At the hybrid DFT (HSE06) level, a thin (100)-oriented layer of SiO₂ (silica) (about 8 Å thick, with S for the outermost O) shows a calculated Eg^dir of 5.998 eV.

At the PBEsol+D3(BJ) level, a neutral Ga vacancy (site 4 of 5) in InGa5As2Sb4 [P3m1] (36-atom cell) shows a calculated electronic gap between occupied and empty levels of 0.000 eV.

According to DFT-PBEsol, the (1 0 0) facet of D023 zirconium trialuminide (8.0 Å film) has a surface energy per unit area of 1.87 J m-2.

According to DFT-PBEsol, monoclinic TiVO₄ [P2₁, No. 4] has a volume per atom of 11.0 Å^3/atom.

At the Tersoff (force field) level, the (10-11) facet of rhombohedral C₄Si [R-3m, No. 166] (9.5 Å film) shows a surface energy per unit area of 1.77 J m-2.

At the RPBE+D3 level, an isolated sheet of monoclinic Sb₄SeTe₅ [P2/m, No. 10] (2 layers) shows an electron affinity χ of 4.00 eV.

At the DFT-PBE level, the (110) surface of BN [F-43m] (3.8 Å film) shows a surface energy per unit area of 3.03 J m-2.

At the DFT (LDA) level, an isolated sheet of hexagonal InGaS₂ [P6₃mc, No. 186] (1 layer) (remark: doubtful) shows an ionization energy of 6.25 eV.

At the BLYP level, the neutral Cu vacancy in tetragonal PtCuAl₄ [I422, No. 97] (24-atom cell, from the pure elements) (remark: doubtful: it includes the strain energy of another functional's geometry) shows a formation energy of 0.36 eV.

In experiments on Zn2V2O7 (C2/m), the volume is 12.71 Å³/atom (diffraction). According to DFT (r2SCAN), β-zinc pyrovanadate [C2/m, No. 12] has a volume per atom of 12.1 Å^3/atom.

At the DFT (r2SCAN) level, the (11-20) facet of trigonal Nb₃VC₂ [P3m1, No. 156] (9.3 Å film) (remark: doubtful: so small a gap may close between the k-points) shows a calculated bandgap of 0.03 eV.

At the r²SCAN+D3(BJ) level, BeBr2 [Ibam] shows an average high-frequency dielectric constant of 2.968 and a static refractive index n(0) averaged over directions of 1.723.